{"compound": "WMoSe3Te", "space_group": "P3m1, trigonal", "method": "LDA (VWN)", "calculated minimum direct band gap [eV]": 0.985}
{"compound": "BaH2 (barium hydride)", "space_group": "Fm-3m, cubic", "method": "GW (G0W0 from LDA)", "calculated minimum direct band gap [eV]": 3.794}
{"compound": "zinc-blende InSb", "space_group": "F-43m", "experiment": "band gap 0.18 eV (zincblende, 298 K)", "method": "PBE0", "calculated minimum direct band gap [eV]": 1.032}
{"compound": "gallium indium oxide (GaIn3O6)", "space_group": "R3, rhombohedral", "method": "PBE0", "calculated minimum direct band gap [eV]": 3.736}
{"compound": "In3AlP2As2", "space_group": "C2, monoclinic", "method": "rSCAN", "calculated minimum direct band gap [eV]": 1.112}
{"compound": "GeYSbSe4", "system": "sheet", "method": "PBEsol", "calculated minimum direct band gap [eV]": 1.358}
{"compound": "Th2N2BrCl", "space_group": "P21/m", "system": "+1.5% biaxial strain in the (001) plane", "method": "PBE0", "calculated minimum direct band gap [eV]": 4.714}
{"compound": "6H-silicon carbide", "space_group": "P6_3mc, hexagonal", "system": "under uniaxial strain of +3% in the [0001] direction", "experiment": "unstrained SiC (cubic, F-43m): smallest direct gap 6.0 eV (300 K)", "method": "HSE06", "calculated minimum direct band gap [eV]": 4.092}
{"compound": "Ba3SiS", "space_group": "P3m1, trigonal", "system": "under 2 GPa pressure", "method": "HSEsol", "calculated minimum direct band gap [eV]": 0.830}
{"compound": "strontium calcium selenide (Sr3CaSe4)", "space_group": "Cmmm, orthorhombic", "method": "r2SCANh", "calculated minimum direct band gap [eV]": 3.215}
{"compound": "HfO2 (hafnium oxide)", "space_group": "Pbca, orthorhombic", "system": "biaxial ε_∥ = +1.6%, (001) plane", "experiment": "unstrained HfO2 (monoclinic, P21/c): smallest direct gap 5.61 eV (powder, 300 K, diffuse reflectance)", "method": "TPSS", "calculated minimum direct band gap [eV]": 4.048}
{"compound": "gallium aluminum nitride (GaAlN2)", "space_group": "P4/mmm, tetragonal", "system": "biaxial ε_∥ = +0.8%, (001) plane", "method": "SCAN", "calculated minimum direct band gap [eV]": 2.469}
{"compound": "zirconium titanium oxide (ZrTi3O8)", "space_group": "Pm, monoclinic", "system": "under uniaxial strain of +2% in the [100] direction", "method": "SCAN", "calculated minimum direct band gap [eV]": 3.548}
{"compound": "WMo3S5Se3", "space_group": "Pm, monoclinic", "method": "GW (G0W0 from PBE)", "calculated minimum direct band gap [eV]": 1.530}
{"compound": "BiSeCl (bismuth selenochloride)", "space_group": "Pnma, orthorhombic", "system": "under 3 GPa pressure", "method": "PBE0@PBE", "remark": "doubtful: the cell's symmetry or starting geometry may have kept it from a lower structure", "calculated minimum direct band gap [eV]": 3.167}
{"compound": "B3Al2Sb5", "space_group": "I-4m2, tetragonal", "method": "PBEsol", "remark": "doubtful: the gap is so narrow that the bands may be crossed or inverted", "calculated minimum direct band gap [eV]": 0.070}
{"compound": "HgMgS2", "space_group": "P3m1", "method": "HSE06@PBE", "calculated minimum direct band gap [eV]": 1.748}
{"compound": "K4SnO4 (potassium orthostannate)", "space_group": "P-1, triclinic", "system": "biaxial ε_∥ = -1.5%, (001) plane", "method": "HSE06@PBE", "calculated minimum direct band gap [eV]": 4.198}
{"compound": "strontium silver indium oxide (Sr2AgInO4)", "space_group": "P4/mmm, tetragonal", "method": "HSE06@PBE", "calculated minimum direct band gap [eV]": 3.156}
{"compound": "AlIn4GaTe3Se3", "system": "two-dimensional crystal, ε_biax = +0.75% in plane", "method": "HSE06@PBE", "calculated minimum direct band gap [eV]": 2.118}
{"compound": "indium aluminum phosphide (InAl5P6)", "space_group": "Pmm2, orthorhombic", "system": "same cell size and shape as InAl5As6", "method": "optB88-vdW", "calculated minimum direct band gap [eV]": 1.656}
{"compound": "CdPSe3", "space_group": "R-3, rhombohedral", "method": "r2SCAN+D4", "calculated minimum direct band gap [eV]": 1.974}
{"compound": "HfSeS", "space_group": "P3m1, trigonal", "method": "r2SCAN+D3(BJ)", "calculated minimum direct band gap [eV]": 1.910}
{"compound": "HfCl4 (hafnium tetrachloride)", "space_group": "P2/c, monoclinic", "method": "HSE03", "calculated minimum direct band gap [eV]": 4.993}
{"compound": "gallium aluminum antimonide (GaAlSb2)", "space_group": "R3m, rhombohedral", "system": "under 0.5 GPa pressure", "method": "PBEsol", "calculated minimum direct band gap [eV]": 0.154}
{"compound": "CaHI", "space_group": "P63/mmc", "method": "PBE0@PBE", "calculated minimum direct band gap [eV]": 5.182}
{"compound": "lead zinc selenide (PbZnSe2)", "space_group": "P-6m2, hexagonal", "method": "rev-vdW-DF2", "calculated minimum direct band gap [eV]": 0.243}
{"compound": "WMo3Se8", "space_group": "Pmm2", "method": "PBEsol0", "calculated minimum direct band gap [eV]": 2.210}
{"compound": "zinc-blende SnC", "space_group": "F-43m", "method": "LDA", "calculated minimum direct band gap [eV]": 1.189}
{"compound": "lead lanthanum niobium oxide (Pb2LaNbO6)", "space_group": "C2/m, monoclinic", "system": "same cell size and shape as Ba2LaNbO6", "method": "SCAN", "calculated minimum direct band gap [eV]": 2.243}
{"compound": "gallium aluminum nitride (Ga5AlN6)", "space_group": "P3m1, trigonal", "method": "HSE06", "calculated minimum direct band gap [eV]": 3.478}
{"compound": "ThGeO4 (thorium germanate)", "space_group": "I4_1/a, tetragonal", "system": "biaxial ε_∥ = +1.5%, (001) plane", "method": "r2SCAN+D3(BJ)", "calculated minimum direct band gap [eV]": 4.766}